DFT results

1. Cl4 Pb1 Sn1 (R-3m, #166): rev-vdW-DF2 calculated band gap 2.26 eV
2. ZrSi2O6 (C2), on the lattice of GeSi2O6: DFT (PBE) mean electron mass 0.64 electron masses
3. ordered Hf0.5Ti0.5Si (Pmmm, #47): DFT-LDA energy of formation -0.56 eV per atom
4. Ni1 Ru1 (R-3m, #166), +0.75% (0001) biaxial strain: PET-MAD-S 1.6 (machine-learned potential) volume 12.2 Å³ per atom
5. Heusler TiCo2Sn: DFT (PBE) mean Fermi velocity 3.410 10⁵ m/s, largest spin moment on one atom 1.052 μB, Drude plasma energy (mean over directions) 2.695 eV, resistivity times mean free path, ρλ (mean over directions) 26.91 10⁻¹⁶ Ω m² [measured: ordered moment 1.03 μB (for Co, Moment per Co)]
6. Co1 Fe4 Pt3 (I4/mmm, #139), -1.2% (001) biaxial strain: PET-OMat-S (machine-learned potential) volume 13.2 Å³ per atom
7. Hg2 Na1 (Fd-3m, #227), at 2.5 gigapascals: revPBE calculated band gap 0.00 eV [measured: Hg2 Na1 (hexagonal, P6/mmm) at ambient pressure: band gap 0 eV (a metal, no gap)]
8. Pt1 S2 Se2 Ti1 (P2/m, #10), in the SnPtS2Se2 lattice: DFT-LDA calculated band gap 0.00 eV
9. CaHgBi (F-43m), on the lattice of CaAuBi: PBE+D3 lowest optical phonon at the zone centre (negative if imaginary) 105.5 cm⁻¹
10. Nb1 Ru11 (R32, #155): GFN1-xTB (tight binding) bulk modulus 210 GPa
11. ordered Sn0.5Si0.5C (P3m1, #156), -1.5% strain applied along the [1-100] axis: DFT (PBEsol) lattice constant a 3.287 Å, lattice constant c 16.44 Å, density 5.481 g/cm³, mean distance to the nearest neighbour 1.958 Å, shortest distance from Sn to its first shell of neighbours 2.088 Å, longest distance from Sn to its first shell of neighbours 2.197 Å
12. O2 Pb1 Ru1 S1 (P4/mmm, #123): MACE-MPA-0 (machine-learned potential) shear modulus (Hill average) 21.59 GPa, Young's modulus (Hill average) 60.39 GPa, elastic constant C11 187.8 GPa, elastic constant C12 183.0 GPa, elastic constant C13 60.79 GPa, elastic constant C33 83.74 GPa
13. Ca2TaTiO6 (Fm-3m), on the lattice of Sr2TaTiO6: r2SCAN meta-GGA density of states at the Fermi level 0.220 states/eV per atom
14. Co1 K1 O2 (Cmme, #67), +1% (001) biaxial strain: DFT-LDA (remark: doubtful) hole mass (harmonic mean over directions) 0.902 m_e
15. NaCl-type strontium sulphide, +3% strain applied along the [001] axis: r2SCAN meta-GGA (remark: without LO-TO splitting) top optical phonon 192 cm⁻¹ [measured: unstrained SrS (NaCl type, Fm-3m): zone-centre TO phonon 194 cm⁻¹]
16. B1 Ga1 In2 N4 (Cm, #8), at 2 gigapascals: HSE06@PBE calculated smallest direct gap 1.342 eV